Calculated properties

Formula	Symmetry	Case	Method	Remark	Calculated band gap [eV]	measured
MnNi3S4	P-43m	-	GAM	-	0.00	-
alpha-nitrogen (N)	-	+1.5% shear strain between [001] and [110]	DD-r2SCANH	-	14.49	N2 (Pa-3): optical gap = 8.5 eV (film, 6 K, VUV absorption)
BeCu2GeS4	I-4	-1% biaxial strain in the (001) plane	HSE12s	-	2.64	-
CuAsS4	C2/m	-	sX-LDA	-	0.00	-
Na3Ba3Sb2Bi	P-62m	at 3 GPa	LDA	-	0.50	-
ordered Ba0.5Ca0.5Mg2Sb2	Cmmm	-	PBEsol	doubtful: the gap is so narrow that the bands may be crossed or inverted	0.09	-
HfFe4Al8	I4/mmm	at 7.5 GPa	LDA	-	0.00	-
LiO2Br	Cmcm	on the lattice of LiO2Cl	r2SCAN+D3(BJ)	-	1.86	-
TiSi2 (titanium disilicide)	Cmmm	-	PBEsol	-	0.00	TiSi2 (face-centred orthorhombic, Fddd): band gap = 0 eV (a metal, no gap)
Sr2LuBiO6	C2/m	-	HSE06	-	3.50	-
Cd2GaBiO6	R3	-	HSE06	-	1.48	-
Ti3RuCoCu	I4/mmm	+0.75% biaxial strain in the (001) plane	PBEsol+DMFT	-	0.00	-
Ti5Al4	P6_3/mcm	on the lattice of Zr5Al4	PBEsol+DMFT	-	0.00	-
MnMo7	P4/mmm	+0.8% biaxial strain in the (100) plane	PBEsol	-	0.00	-
Ag2ZnSnSTe3	Cm	-	HSE06	-	0.44	-
Ga3AsTe3	R3m	at 3 GPa	HSE06	-	0.00	-